Computed values

[DFT-r2SCAN] Ba6IrO in P-31m: ΔE_f = -0.74 eV atom⁻¹
[DFT-PBEsol] Ta2Sn2S6TeSe in Cm: average volume per atom = 24.3 Å³ per atom
[DFT-r2SCAN] Ti2Ni in No. 140: crystal density = 5.817 g/cm^3, average distance from each atom to its closest neighbor = 2.526 Å, a = 5.998 Å, cell length c = 4.902 Å, average Ni-site bond length (10 nearest neighbors) = 2.541 Å
[PET-MAD-S 1.6 (machine-learned potential)] ZrTiGe2Se2 in P4mm, on the lattice of ZrTiSi2Se2: Hill-averaged shear modulus G_H = 62.11 GPa, VRH-averaged elastic modulus E = 152.5 GPa, C11 = 229.8 GPa, C12 = 98.36 GPa, C13 = 74.08 GPa, C33 = 72.62 GPa
[GW (G0W0@r2SCAN)] Mo3Se4Te2 in No. 156: theoretical E_g = 1.15 eV
[PET-OMat-S (machine-learned potential)] Ca2Cu3PdGe2P2 in No. 5: lowest optical phonon frequency at Γ (imaginary shown as negative) = 64.08 1/cm
[DFT-r2SCAN] antipolar orthorhombic zirconia, (001)-plane biaxial strain: -0.8%: a = 5.061 Å, b = 10.02 Å, cell length c = 5.302 Å, crystal density = 6.089 g/cm^3, average distance from each atom to its closest neighbor = 2.079 Å, smallest first-neighbour distance of oxygen = 2.044 Å [measured: ZrO2 (Pbca): a = 10.086, b = 5.261, c = 5.091 Å (powder, time-of-flight neutron diffraction, on the paper's own axes); unstrained ZrO2 (monoclinic, P21/c): density = 5.73 g/cm³]
[DFT-HSE06] ZrFe6P4 in No. 187: mean density of states in a window of roughly ±0.4 eV centred on E_F = 0.260 states/eV per atom
[DFT-PBEsol] LiNbWO6 in No. 113: hole conductivity effective mass (directional harmonic mean) = 2.506 m_0, median optical excitation energy = 5.478 eV
[SG4] SrAu2ZnSn in No. 5 (remark: doubtful: it includes the strain energy of another functional's geometry): ΔE relative to the I-4m2 configuration = 8.059 meV/atom
[SevenNet-l3i5 (machine-learned potential)] BaRuPtO6 in No. 149: average volume per atom = 15.5 Å³ per atom
[r2SCAN+D3(BJ)] IBr3 in P-1: ΔE_f = -0.36 eV atom⁻¹